First-principles data

Crystal & Space group & System & Method & V/N [Å^3/atom] & observed \\
\hline
Cl1 Cu1 I1 Na1 & R3m, rhombohedral & under 2 GPa & DFT-PBEsol & 23.8 & - \\
Heusler AuCuZn2 & Fm-3m, cubic & - & DFT-PBE & 14.8 & volume = 14.26 Å³/atom (diffraction) \\
I2 K2 Na2 O1 & I4/mmm, tetragonal & - & DFT-PBE & 32.4 & - \\
Si1 Zr1 & Cmmm, orthorhombic & - & DFT (r2SCAN) & 18.3 & Si1 Zr1 (Cmcm): volume = 17.49 Å³/atom (diffraction) \\
Ir3Ge7-type Mo3Sb7 & - & uniaxial strain ∥ [111]: +0.5% & DFT (r2SCAN) & 22.3 & - \\
body-centered cubic V & - & under 2.5 GPa & PET-MAD-S 1.6 (machine-learned potential) & 13.2 & V (Im-3m) at ambient pressure: volume = 13.86 Å³/atom (diffraction) \\
Ni3 Sn2 Zn3 & Pmm2, orthorhombic & - & DFT-PBE & 15.1 & - \\
FeVO4 & Cmmm & - & DFT (LDA) & 8.9 & FeVO4 (Cmcm): volume = 11.86 Å³/atom (diffraction) \\